DFT results

crystal  space group  system  functional  volume [Å³/atom]  measured
alpha-CTa2  #164  -  LDA  13.4  volume 13.77 Å³/atom (293 K, diffraction)
M'-LuO4Ta  #13  -  r2SCAN  11.9  volume 11.92 Å³/atom (diffraction)
Cs2O12Te3Ti  #166  -  r2SCAN  14.7  -
LiGeSbTe3  Cm  -  r²SCAN+rVV10  28.0  -
Th2Si3  P6/mmm  -  r2SCAN  23.2  -
Ba7O32W8Zn  #82  no spin  B3LYP  16.8  -
C2F4O4S  #14  -  r²SCAN+rVV10  12.7  volume 13.80 Å³/atom (150 K, diffraction)
Mn2B3  Cmcm  -  r2SCAN  8.2  -
spinel S4Y2Zn  -  -  r2SCAN  23.6  -
CrVO4-type FeO4P  -  -  HSE06  10.9  FeO4P (P3121): volume 13.73 Å³/atom (diffraction)
chalcopyrite AgAlS2  #122  -  r2SCAN  21.2  volume 20.80 Å³/atom (diffraction)
B2Co5MnTi2  #127  -  r2SCAN  10.5  -
Mo6NiTe8  #1  -  r²SCAN+rVV10  24.1  -
BiNaTe2  #166  -  r2SCAN  33.0  -
TiCr2  Fd-3m  -  r2SCAN  13.2  TiCr2 (P63/mmc): volume 14.05 Å³/atom (diffraction)
In2(N2H6)F8·2H2O  #2  -  r²SCAN+rVV10  9.2  volume 9.39 Å³/atom (diffraction)
KLi2PTe4  #121  -  r²SCAN+rVV10  30.8  -
Ag7O28P8Zn  #5  -  r2SCAN  12.3  -
HfIrNd  #129  -  r2SCAN  23.9  -
Ni4InSb12  Im-3  -  r²SCAN+rVV10  23.0  -
Eu2SrZn  #63  -  r²SCAN+rVV10  36.4  -
NiO48Ru11  #1  -  r²SCAN+rVV10  14.3  -
AgInSe4Si  #82  -  r²SCAN+rVV10  25.4  -
Zn18NiW17N36  P3m1  -  r2SCAN  9.8  -